Computed values

Crystal & Space group & Case & Functional & Calculated bandgap [eV] & measured \\
\hline
Sc4In2O & I4/mmm & (001)-oriented surface, 7.5 Å film & v2-sregTM & 0.0 & - \\
MgYAuCu & - & (110) film, about 7 Å thick, with Ag for the outermost Au & r²SCAN & 0.0 & - \\
NiZnAl4 & I4_1/amd & (110)-oriented surface, 8.2 Å film & HSE06 & 0.0 & - \\
BaIrO5 & P-1 & (010)-oriented surface, 11.6 Å film & vdW-DF-cx & 0.0 & - \\
Sc6PtSe2 & P-62m & (10-10)-oriented surface, 6.5 Å film & r²SCAN+SOC & 0.0 & - \\
GeAsSe & C2/m & - & HISS & 1.4 & - \\
Ti2TaFe & P4/mmm & (110) surface, 10.5 Å film & BEEF-vdW & 0.0 & - \\
BaSrSi & F-43m & (110)-oriented surface, 13.6 Å film & r²SCAN+SOC & 0.2 & - \\
ordered SnSe0.75S0.25 & Cm & - & r²SCAN+rVV10 & 0.5 & SnSe0.75S0.25 (alloy, Pnma): band gap = 0.99 eV (77 K) \\
CaCoNi2Ga4 & R-3m & (11-20)-oriented surface, 10.0 Å film & GGA-PBEsol & 0.0 & - \\
ZrCuGe & Pnma & (001)-oriented surface, 7.3 Å film & HSE06 & 0.0 & - \\
Ta2Ge & Pnma & (100) surface, 6.8 Å film & GGA-PBEsol & 0.0 & bulk Ta2Ge (phase not stated): band gap = 0 eV (a metal, no gap) \\